Calculated properties

Experimentally, As2S5 (phase not stated) has a formation enthalpy of -146 kJ/mol (298 K). According to r²SCAN, orthorhombic As₂S₅ in Fdd2 has a formation enthalpy of -0.07 eV per atom. At the r2SCAN+rVV10 level, clinohedrite (CaZnSiO₄·H₂O) shows a formation enthalpy of -2.33 eV per atom. According to r2SCAN+rVV10, rhombohedral BaKI₃ in R3c has a formation enthalpy of -1.86 eV per atom. At the r²SCAN level, tetragonal Cu₂BaO₂ in I4₁/amd shows a formation enthalpy of -1.50 eV per atom. According to r2SCAN+rVV10, Zn5TeSe4 in P3m1 has a formation enthalpy of -0.74 eV per atom. At the r2SCAN+rVV10 level, KNa2YBr6 in R3 shows a formation enthalpy of -1.96 eV per atom. At the optB86b-vdW level, AuGaI4 in I-4 shows a formation enthalpy of -0.27 eV per atom. At the r²SCAN level, hexagonal Sn₃GaZr₅ in P6₃/mcm shows a formation enthalpy of -0.72 eV per atom. In the lab, CaS (Fm-3m) shows a formation enthalpy of -480 kJ/mol (298 K). At the r²SCAN level, oldhamite (CaS) shows a formation enthalpy of -2.46 eV per atom. According to r²SCAN, Y4Si3 in I-43d has a formation enthalpy of -0.83 eV per atom. According to r2SCAN+U+rVV10, monoclinic Cu₃Se₂O₆F₂ in C2/m has a formation enthalpy of -1.05 eV per atom. In the lab, GeSe (Pnma) shows a formation enthalpy of -50.3 kJ/mol (298.15 K). According to rev-vdW-DF2, α-GeSe in Pnma (no spin) has a formation enthalpy of -0.25 eV per atom. At the r2SCAN+U level, DyVO3 in Pnma shows a formation enthalpy of -3.32 eV per atom. According to r²SCAN, rhombohedral BiLa₃O₆ in R3̄ has a formation enthalpy of -3.05 eV per atom. According to HSE06, monoclinic AgIBr₄ in C2/c has a formation enthalpy of -0.19 eV per atom. According to r²SCAN, D022-Ga₃Ti in I4/mmm has a formation enthalpy of -0.40 eV per atom. When MoCaO4 (I41/a) is measured, the formation enthalpy is -1544.6 kJ/mol (298 K). At the r²SCAN level, scheelite-type MoCaO₄ shows a formation enthalpy of -2.75 eV per atom. According to r²SCAN, hexagonal Ni₁₃Fe₃ in P6̄m2 has a formation enthalpy of -0.08 eV per atom. According to r²SCAN, half-Heusler BiNiMg has a formation enthalpy of -0.21 eV per atom. At the r²SCAN level, KSbO3-type Ir₃La₃O₁₁ shows a formation enthalpy of -2.21 eV per atom. According to r²SCAN, cubic CdNi₄Gd in F4̄3m has a formation enthalpy of -0.29 eV per atom. At the r2SCAN+rVV10 level, tetragonal Y₂O₂Te in I4/mmm shows a formation enthalpy of -3.30 eV per atom. At the r²SCAN level, Zr5Co19P12 in P-62m shows a formation enthalpy of -0.84 eV per atom. At the HSE06 level, orthorhombic MnY₂S₄ in Cmc2₁ shows a formation enthalpy of -1.98 eV per atom. According to r²SCAN, cubic AgAsF₆ in Fm3̄m has a formation enthalpy of -2.05 eV per atom. At the r²SCAN level, tetragonal BeHgTe₂ in I4̄2d shows a formation enthalpy of -0.31 eV per atom. At the r²SCAN level, tetragonal V₈N in P4₂/mnm shows a formation enthalpy of -0.39 eV per atom. According to r²SCAN, monoclinic LiCsCl₂ in C2/c has a formation enthalpy of -2.18 eV per atom. At the r²SCAN level, monoclinic Al₃GaN₄ in Pm shows a formation enthalpy of -1.39 eV per atom. According to r²SCAN, orthorhombic Ba₂SiS₄ in Pnma has a formation enthalpy of -1.89 eV per atom. According to r²SCAN, HfTa2B2 in P4/mbm has a formation enthalpy of -0.58 eV per atom. According to r2SCAN+rVV10, In2TeS2 in I41md has a formation enthalpy of -0.62 eV per atom.